First-principles data

r²SCAN run on Mg3TiRh4 in P4/mmm, #123, +3.6% uniaxial strain along [001] finished: volume = 14.8 Å³/atom
mBEEF run on TaSiGe in P3112, #151 finished: volume = 14.8 Å³/atom
HSE06+D3 run on CH6BF4N3 in R3m, #160, at 4 GPa finished: volume = 7.7 Å³/atom; vs lab value: CH6BF4N3 (R3m) at ambient pressure: volume = 9.73 Å³/atom (diffraction)
HSE06 run on K6AsBi in P-6m2, +0.5% biaxial strain in the (10-10) plane finished: volume = 41.9 Å³/atom
rigid-ion Morse (force field) run on Ba2Sc2O5 in Pbam, #55, at 4 GPa finished: volume = 15.2 Å³/atom
SevenNet-l3i5 (machine-learned potential) run on GaSe in Fm-3m finished: volume = 21.4 Å³/atom; vs lab value: GaSe (P63/mmc): volume = 24.13 Å³/atom (diffraction)
PBEsol run on Zr2Ta5 in I4/mmm, #139 finished: volume = 18.9 Å³/atom
PBEsol run on Li4Zn5 in I4/mmm, #139 finished: volume = 14.0 Å³/atom
r²SCAN run on NaLi3Au4Br8 in R-3m, +2.4% biaxial strain in the (0001) plane finished: volume = 28.8 Å³/atom
MACE-MPA-0 (machine-learned potential) run on LaScO3 (lanthanum scandate) in R-3c, #167 finished: volume = 13.5 Å³/atom; vs lab value: LaScO3 (Pnma): volume = 13.31 Å³/atom (diffraction)
PET-OMat-S (machine-learned potential) run on TiNbCo5Pt in Pmm2, #25 finished: volume = 12.4 Å³/atom
HSE06 run on wurtzite-derived Mg2PN3, -1.2% biaxial strain in the (100) plane finished: volume = 10.5 Å³/atom; vs lab value: unstrained Mg2PN3 (Cmc21): volume = 10.87 Å³/atom (diffraction)
LDA run on ordered Hg0.6Zn0.4S in I-4m2, #119 finished: volume = 22.3 Å³/atom
PET-OMat-S+D3(BJ) (machine-learned potential) run on C10H8I2N2Pt in C2/c, #15, at 1.5 GPa (remark: doubtful: it relaxed to a cell whose proportions differ from the given one's by over 8%) finished: volume = 11.4 Å³/atom; vs lab value: C10H8I2N2Pt (C2/c) at ambient pressure: volume = 13.24 Å³/atom (295 K, diffraction)
PBEsol run on CuAu5Ga2Bi2 in P3m1, #156 finished: volume = 21.4 Å³/atom
PBEsol run on Zn4MnSe4Te in I-4, #82 finished: volume = 23.8 Å³/atom